MACE-MPA-0 (machine-learned potential) predicts that Hf2VIn (P4/mmm, no. 123) (ε_biax = +1% in the (001) plane, all other strains zero) has a ΔE vs. the undeformed cell of 3.026 meV atom⁻¹ and a mean in-plane stress σ∥ (positive = tensile) of 2.388 GPa. PET-OMat-S (machine-learned potential) gives Sb2Al3PAs4 (Imm2) (remark: without LO-TO splitting) a highest phonon wavenumber at q = 0 (without LO–TO splitting) of 370 cm-1. r²SCAN predicts that Si13C (Imm2) has a formation energy per atom of 0.09 eV per atom. HISS gives C32H22Br2O2 (P-1, no. 2) (remark: doubtful) an electron effective mass m* of 2.35 m_0. In the lab, NbC (Fm-3m) shows a band gap of 0 eV (a metal, no gap). HISS predicts that NbC (P-6m2, no. 187) has a calculated E_gap of 0.00 eV. optB88-vdW gives Zr4IrZn3 (Pmmm) a density of electronic states g(E) within roughly 0.2 eV on either side of the Fermi level of 0.641 states/eV per atom. GGA-PBEsol gives BaGaO3 (Pm-3m, no. 221) a calculated E_gap of 0.00 eV. GGA-PBEsol gives In5Ga3S8 (P3m1, no. 156) a directional harmonic mean hole mass ⟨1/mh*⟩⁻¹ of 0.681 m_0. r²SCAN gives Sc4ZrNi5 (P4/mmm, no. 123) (+4.5% shear deformation between [001] and [100]) a density of electronic states g(E) within roughly 0.2 eV on either side of the Fermi level of 0.752 states/eV per atom, a ΔE vs. the undeformed cell of 5.158 meV atom⁻¹ and a shearing stress (τ) of 2.201 GPa. HSE06 predicts that TaIrNi2 (P4/mmm, no. 123) has an elastic stiffness c13 of 192.6 GPa, an elastic stiffness c33 of 382.9 GPa, an elastic stiffness c44 of 161.7 GPa, a Poisson's ratio from the Hill-averaged bulk and shear moduli of 0.293, a vL (polycrystal) of 5.361 km/s and a speed of sound (shear waves, polycrystal) of 2.901 km/s. HSE06+D3(BJ) gives SeS2 (Pa-3, no. 205) a density of electronic states g(E) within roughly 0.4 eV on either side of the Fermi level of 0.182 states/eV per atom. LDA gives Ag2NiAu (P4/mmm, no. 123) an atomic volume of 14.6 A^3/atom. r²SCAN gives VReSe2Te2 (P-6m2, no. 187) a density of electronic states g(E) within roughly 0.2 eV on either side of the Fermi level of 0.408 states/eV per atom, a spin polarization around the Fermi energy of 15.98 % and a largest local magnetic moment (spin contribution) of 1.064 μB. PET-OMat-S (machine-learned potential) gives Cs2NiBrCl5 (I4mm) (+1.2% biaxial strain in the (001) plane) an atomic volume of 32.7 A^3/atom. GGA-PBEsol predicts that Zr3Pd2Ni2Bi2As2 (Pm, no. 6) has a density of electronic states g(E) within roughly 0.4 eV on either side of the Fermi level of 0.424 states/eV per atom. GGA-PBEsol predicts that TaCo2 (Fd-3m, no. 227) (uniaxial strain ∥ [111]: -4.5%) has a total magnetic moment per atom of 0.20 μB/atom. GGA-PBEsol predicts that Mn14FeCo (P4/mmm, no. 123) has a density of electronic states g(E) within roughly 0.4 eV on either side of the Fermi level of 1.466 states/eV per atom and a largest local magnetic moment (spin contribution) of 0.002 μB. GGA-PBEsol gives Ni7Al (I4/mmm) a lattice parameter a of 3.488 Å, a unit-cell edge length c of 13.96 Å, a density ρ of 8.558 g/cm³ and a mean nearest-neighbor separation of 2.443 Å. SOGGA gives NaHg2GaS4 (I-42m, no. 121) (ε_biax = +2.25% in the (001) plane, all other strains zero) a directional harmonic mean hole mass ⟨1/mh*⟩⁻¹ of 0.281 m_0, a ΔE vs. the undeformed cell of 8.109 meV atom⁻¹ and a mean in-plane stress σ∥ (positive = tensile) of 2.439 GPa. rVV10 predicts that CIN (Pmmn, no. 59) has a lowest zone-center optical phonon frequency (negative if imaginary) of 45.59 cm-1. WC gives MoP2 (P6/mmm, no. 191) a density of electronic states g(E) within roughly 0.2 eV on either side of the Fermi level of 0.672 states/eV per atom. PET-OMAD-S (machine-learned potential) predicts that Pt4Al5In (Cm, no. 8) has an atomic volume of 16.5 A^3/atom. r²SCAN predicts that Ba3ZrTi2O9 (Pmm2, no. 25) (biaxially strained by +2% in the (010) plane) has an atomic volume of 14.1 A^3/atom. PET-OMat-S (machine-learned potential) gives NbAg3 (P4/nmm, no. 129) (-1.5% strain along the [001] axis, no transverse cell relaxation) a ΔE vs. the undeformed cell of 1.673 meV atom⁻¹ and a uniaxial stress (tension positive) of -2.005 GPa.